CsMnBrCl3 (space group Cmcm, no. 63) by r2SCAN+U+rVV10 → average volume per atom 30.3 Å^3/atom
NaFeNbO4 (space group Cm, no. 8) by r2SCAN+U → average volume per atom 13.8 Å^3/atom
YO(OH) (space group Pm, no. 6) by r2SCAN+rVV10 → average volume per atom 10.8 Å^3/atom
K2NiVCl6 (space group P2_1/c, no. 14) by DFT (r2SCAN) → average volume per atom 22.8 Å^3/atom
crednerite (CuMnO2) by r2SCAN+U → average volume per atom 11.6 Å^3/atom [experiment: volume 11.38 Å³/atom (diffraction)]
TiNb2Sn (space group P4_2/mmc, no. 131) by DFT (r2SCAN) → average volume per atom 18.5 Å^3/atom
ScRe3Si8 (space group P4/mmm, no. 123) by DFT (r2SCAN) → average volume per atom 13.4 Å^3/atom
O3-KCrO2 by r2SCAN+U+rVV10 → average volume per atom 11.9 Å^3/atom [experiment: volume 11.97 Å³/atom (diffraction)]
RbCrCl3 (space group Cmcm) by r2SCANh → average volume per atom 26.7 Å^3/atom
Nb7B4C4 (space group Immm, no. 71) by DFT-PBE → average volume per atom 11.0 Å^3/atom [experiment: volume 10.91 Å³/atom (diffraction)]
NaTi2O4 (space group P1) by r2SCAN+U → average volume per atom 12.6 Å^3/atom [experiment: NaTi2O4 (Pnma): volume 10.51 Å³/atom (diffraction)]
ZrNi2Be3 (space group P6/mmm, no. 191) by DFT (r2SCAN) → average volume per atom 11.2 Å^3/atom
BeSO4·H2O (space group Cc, no. 9) by DFT-PBE → average volume per atom 10.8 Å^3/atom
AgOsO3 (space group Pnma, no. 62) by DFT (r2SCAN) → average volume per atom 11.3 Å^3/atom
Cr4Si3F24 (space group R-3, no. 148) by r2SCAN+U+rVV10 → average volume per atom 10.9 Å^3/atom
K2BiAuO4 (space group C2/m, no. 12) by DFT (r2SCAN) → average volume per atom 17.5 Å^3/atom
FeCrF6 (space group P2_1/c, no. 14) by hybrid DFT (HSE06) → average volume per atom 13.0 Å^3/atom
ScMnGe (space group P4/nmm, no. 129) by DFT (r2SCAN) → average volume per atom 17.4 Å^3/atom
Cs2MnI6 (space group Fm-3m, no. 225) by r2SCAN+U → average volume per atom 42.5 Å^3/atom
Tl2LaLuO4 (space group P2/m, no. 10) by r2SCAN+rVV10 → average volume per atom 17.8 Å^3/atom
Hg2P2Se6 (space group C2/c, no. 15) by HSE06+D3 → average volume per atom 24.4 Å^3/atom [experiment: volume 25.06 Å³/atom (diffraction)]
Cu2CoO3 (space group Pmmn, no. 59) by r2SCAN+U+rVV10 → average volume per atom 9.9 Å^3/atom [experiment: volume 9.98 Å³/atom (diffraction)]
LaCeRu4 (space group F-43m, no. 216) by DFT (r2SCAN) → average volume per atom 18.2 Å^3/atom
NaAuTl (space group Cmcm, no. 63) by PBE0 → average volume per atom 23.5 Å^3/atom
Pr3ScBi5 (space group P63/mcm) by DFT (r2SCAN) → average volume per atom 30.2 Å^3/atom
TaSCl3 (space group Pc, no. 7) by r2SCAN+rVV10 → average volume per atom 25.3 Å^3/atom
Mg2Al (space group P-62m, no. 189) by DFT (r2SCAN) → average volume per atom 20.3 Å^3/atom
MoBr2F (space group Immm, no. 71) by r2SCAN+rVV10 → average volume per atom 24.0 Å^3/atom
Sc3Ni2Si (space group Fd-3m, no. 227) by DFT (r2SCAN) → average volume per atom 16.1 Å^3/atom
HoNi2Ge2 (space group I4/mmm) by DFT (r2SCAN) → average volume per atom 15.7 Å^3/atom
Cs2PbBr6 (space group Fm-3m, no. 225) by HSEsol → average volume per atom 36.0 Å^3/atom
BeP2O6 (space group I4_122, no. 98) by DFT-PBE → average volume per atom 24.2 Å^3/atom [experiment: BeP2O6 (P21/c): volume 11.51 Å³/atom (diffraction)]